Calculated properties

* Co (space group Fm$\bar{3}$m), C$_{Co}$ defect, site fraction 1/27: PBE substitutional energy 2.07 eV
* Sc2InN3 (space group P-3m1): PBE ΔE$_f$ -1.15 eV per atom
* (11$\bar{2}$0)-oriented KHgSb surface (space group P6$_3$/mmc), 9.6 Å thin film: HSE06 calculated VBM–CBM gap 1.42 eV [expt.: KHgSb (P63/mmc): band gap = 0.2 eV (roughly, an indirect gap, at 10 K, by angle-resolved photoemission, on a single crystal)]
* (10$\bar{1}$0)-oriented HfTa$_2$C$_3$ surface (space group P$\bar{3}$m1), 8.3 Å thin film: PET-MAD-S 1.6 (machine-learned potential) specific surface energy 4.03 J/m²